HfZrSn2S8 in Pm
functional: PBE+D3(BJ)
cell volume per atom: 22 Å³ per atom

aluminium antimonide (AlSb) in F$\bar{4}$3m, #216
functional: DFT-PBEsol
cell volume per atom: 29 Å³ per atom
lab value: volume 28.86 Å³/atom (diffraction)

MnNiP in Pnma, (010) surface, 3.4 Å film
functional: DFT (LDA)
average nearest-neighbour interatomic distance: 2.217 Å
film thickness t from the outermost nuclear positions: 1.977 Å
shortest interatomic distance: 2.183 Å

Cd$_2$YBiO$_4$Br$_2$ in Pm, #6, S substituting for Br (2-fold site), 25% S doping
functional: PBE0@PBE
calculated largest energy gap near the Fermi level: 2.797 eV
calculated HOMO-LUMO gap: 1.405 eV
total magnetic moment per cell: 1 μ_B
maximum spin magnetic moment on a single atom: 0.293 μ_B

TiP-type ZrAs in P63/mmc, neutral Zr vacancy, 32-atom cell, As-rich
functional: DFT-PBEsol
defect formation energy: 0.8 eV

NaCl-type rubidium bromide(110) slab, 12.4-Å-thick slab
functional: DFT-r2SCAN
average nearest-neighbour interatomic distance: 3.400 Å
film thickness t from the outermost nuclear positions: 9.687 Å
shortest interatomic distance: 3.374 Å

TiSn$_2$S$_3$Se$_3$, 2D sheet
functional: DFT-r2SCAN
remark: doubtful
conduction band minimum below the vacuum level: 5.9 eV

Hf-Al compound HfAl, (11$\bar{2}$0) thin film, ca. 8 Å thick
functional: DFT-PBEsol
remark: doubtful
DOS within ~0.2 eV of E$_F$: 0.625 states/eV per atom

Ta-W compound TaW$_2$ in Fmmm, #69, (100) slab, 6.4-Å-thick slab
functional: DFT-PBEsol
remark: doubtful: the cell's symmetry or starting geometry may have kept it from a lower structure
average nearest-neighbour interatomic distance: 2.614 Å
film thickness t from the outermost nuclear positions: 4.807 Å
shortest interatomic distance: 2.578 Å

Al-Cu compound Al$_2$Cu in C2/m, #12, (100) slab, 4.0-Å-thick slab
functional: DFT-PBEsol
average nearest-neighbour interatomic distance: 2.519 Å
film thickness t from the outermost nuclear positions: 3.542 Å
shortest interatomic distance: 2.502 Å

dibismuth tritelluride (Bi$_2$Te$_3$), neutral Te vacancy (6-fold site) in a sheet, supercell of 35 atoms
functional: DFT-HSE06
calculated largest energy gap near the Fermi level: 0.739 eV
calculated HOMO-LUMO gap: 0.594 eV

In$_2$PSb, (11$\bar{2}$0) thin film, ≈9-Å-thick layer, film plane {110} in the underlying cubic frame, outermost Sb exchanged for As
functional: DFT-PBEsol
conduction band minimum below the vacuum level: 4.1 eV

In$_2$SeS in P$\bar{3}$m1, #164
functional: DFT (LDA)
E$_f$: -0.6 eV atom⁻¹

chalcopyrite CuGaSe2 in I-42d, (110) surface, 7.9 Å film
functional: DFT-PBE
remark: doubtful: it includes the strain energy of another functional's geometry
surface formation energy: 0.3 J/m²

Si$_4$C$_3$Ge in I$\bar{4}$2m, #121, neutral C antisite on the Si site, supercell of 32 atoms
functional: DFT-PBE
average nearest-neighbor outward relaxation at the defect site: -0.236 Å
largest displacement of a host atom: 0.237 Å

PbZnSeTe in R3m, #160, 2D sheet, 2-layer-thick film
functional: PBE+D3(BJ)
cleaving energy: 0.3 J/m²